DFT results

According to HSE06+D3(BJ), In6S2Se3Te (space group P3m1, no. 156) has a calculated maximum gap around the Fermi energy of 1.088 eV and a calculated ε(lowest unoccupied) − ε(highest occupied) of 1.088 eV.

At the HSE06 level, a silver dopant on a magnesium site in Mg2N3P (space group Cmc21, no. 36) (1 in 16) shows a calculated maximum gap around the Fermi energy of 3.388 eV, a calculated ε(lowest unoccupied) − ε(highest occupied) of 0.959 eV, a total spin moment per cell of 1 μ_B and a largest single-site spin moment (m_max) of 0.294 μ_B. In the lab, undoped Mg2N3P (Cmc21) shows a band gap of 5.0 eV (powder, diffuse reflectance).

According to r2SCAN+D3(BJ), a phosphorus dopant on a sulfur site in AgRb2S4Ta (space group P-1, no. 2) (1 in 16) has a calculated maximum gap around the Fermi energy of 1.826 eV and a calculated ε(lowest unoccupied) − ε(highest occupied) of 0.803 eV.

According to rVV10, BrCl3Nb (space group C2/m, no. 12) (remark: doubtful) has a calculated maximum gap around the Fermi energy of 0.988 eV.

At the evGW0@r2SCAN level, a boron dopant on an aluminum site (site 1 of 3) in Al5As6Ga (space group C222, no. 21) (1 in 10) shows a calculated maximum gap around the Fermi energy of 1.680 eV and a calculated ε(lowest unoccupied) − ε(highest occupied) of 1.680 eV.

At the HSE06 level, Au2Cl5K8Te (space group Fmm2, no. 42) (close pair) shows a calculated maximum gap around the Fermi energy of 2.317 eV and a calculated ε(lowest unoccupied) − ε(highest occupied) of 2.317 eV.

According to PBEsol, a neutral nitrogen vacancy defect (site 2 of 6) in AlInN6Sc4 (space group Pmm2, no. 25) (48-atom cell) has a calculated maximum gap around the Fermi energy of 0.749 eV and a calculated ε(lowest unoccupied) − ε(highest occupied) of 0.000 eV.

At the HSE06 level, Lu2Te3 (space group R-3, no. 148) shows a calculated maximum gap around the Fermi energy of 1.649 eV and a calculated ε(lowest unoccupied) − ε(highest occupied) of 1.649 eV.

At the HSE06 level, a chlorine dopant on a fluorine site (site 1 of 2) in CaIrO3-type CoF3Na (1 in 18) (remark: doubtful) shows a calculated maximum gap around the Fermi energy of 4.597 eV and a calculated ε(lowest unoccupied) − ε(highest occupied) of 4.597 eV.

At the HSE06 level, neutral sulfur on the selenium site (site 3 of 3) in Pb6SSe3Te2 (space group P4mm, no. 99) (24-atom cell) shows a calculated maximum gap around the Fermi energy of 0.904 eV and a calculated ε(lowest unoccupied) − ε(highest occupied) of 0.904 eV.

According to HSE06, a sulfur dopant on an oxygen site (site 3 of 4) in Ge2MgO7Sn (space group C2, no. 5) (4.76% S) has a calculated maximum gap around the Fermi energy of 3.375 eV and a calculated ε(lowest unoccupied) − ε(highest occupied) of 3.375 eV.

According to r2SCAN, a neutral bromine vacancy defect in elpasolite Br6Cs2InNa (30-atom cell) has a calculated maximum gap around the Fermi energy of 1.922 eV and a calculated ε(lowest unoccupied) − ε(highest occupied) of 0.000 eV.

At the HISS level, an antimony dopant on a palladium site (site 2 of 2) in Ba2CaO6Pd3 (space group Fmmm, no. 69) (1 in 6) shows a calculated maximum gap around the Fermi energy of 3.504 eV, a calculated ε(lowest unoccupied) − ε(highest occupied) of 3.504 eV, a total spin moment per cell of 1 μ_B and a largest single-site spin moment (m_max) of 0.742 μ_B.

At the r2SCAN level, a germanium dopant on a silicon site (site 5 of 5) in 15R-CSi (1 in 35) shows a calculated maximum gap around the Fermi energy of 2.352 eV and a calculated ε(lowest unoccupied) − ε(highest occupied) of 2.352 eV. In experiments on undoped CSi (15R, R3m), the band gap is 2.9 eV (300 K).

At the mBEEF level, a neutral bismuth vacancy defect in AlBiMg2O6 (space group R3, no. 146) (40-atom cell) shows a calculated maximum gap around the Fermi energy of 0.804 eV and a calculated ε(lowest unoccupied) − ε(highest occupied) of 0.000 eV.

According to r2SCAN, a neutral tin vacancy defect in Cs2O3Sn2 (space group R-3m, no. 166) (28-atom cell) has a calculated maximum gap around the Fermi energy of 1.942 eV and a calculated ε(lowest unoccupied) − ε(highest occupied) of 0.000 eV.

According to HSE06, a magnesium dopant on an indium site (next to 1 As and 3 Sb) in AsGa2In3Sb4 (space group P1, no. 1) (1 in 9) has a calculated maximum gap around the Fermi energy of 0.315 eV and a calculated ε(lowest unoccupied) − ε(highest occupied) of 0.000 eV.

At the vdW-DF3-opt2 level, Cu substituting for Ag in AgAlO2 (space group P63/mmc) (1 in 8) shows a calculated maximum gap around the Fermi energy of 1.336 eV and a calculated ε(lowest unoccupied) − ε(highest occupied) of 1.336 eV. Experiment gives undoped AgAlO2 (Pna21) a band gap of 2.95 eV (powder).

At the HSE06 level, Al2Ga3In2P7 (space group R3m, no. 160) shows a calculated maximum gap around the Fermi energy of 1.889 eV and a calculated ε(lowest unoccupied) − ε(highest occupied) of 1.889 eV.

According to HSE06, CaCl2 (space group P42/mnm) has a calculated maximum gap around the Fermi energy of 6.852 eV and a calculated ε(lowest unoccupied) − ε(highest occupied) of 6.852 eV. In experiments on CaCl2 (Pnnm), the band gap is 10.5 eV (single crystal, XPS and quantum yield).

According to RS-DDH, a chromium dopant on a beryllium site in B3 BeSe (1 in 27) (remark: doubtful: differences from other cells or methods may come from unequal k-meshes, smearings or other settings) has a calculated maximum gap around the Fermi energy of 1.635 eV and a calculated ε(lowest unoccupied) − ε(highest occupied) of 1.635 eV. As measured, undoped BeSe (F-43m) has a band gap of 4.0 eV.

At the CAM-B3LYP level, Se substituting for O (next to 4 In) in In3AlO6 (space group P-6m2) (1 in 18) shows a calculated maximum gap around the Fermi energy of 4.817 eV and a calculated ε(lowest unoccupied) − ε(highest occupied) of 4.817 eV.

At the HSE06 level, Pd substituting for Al in wurtzite AlN (space group P63mc) (1 in 36) shows a calculated maximum gap around the Fermi energy of 2.402 eV, a calculated ε(lowest unoccupied) − ε(highest occupied) of 1.902 eV, a total spin moment per cell of 3 μ_B and a largest single-site spin moment (m_max) of 1.234 μ_B. When undoped AlN (wurtzite, P63mc) is measured, the band gap is 6.2 eV (300 K, direct).

According to PBEsol, Br substituting for I (site 2 of 2) in K2NaYI6 (space group R3) (1 in 18) has a calculated maximum gap around the Fermi energy of 3.396 eV and a calculated ε(lowest unoccupied) − ε(highest occupied) of 3.396 eV.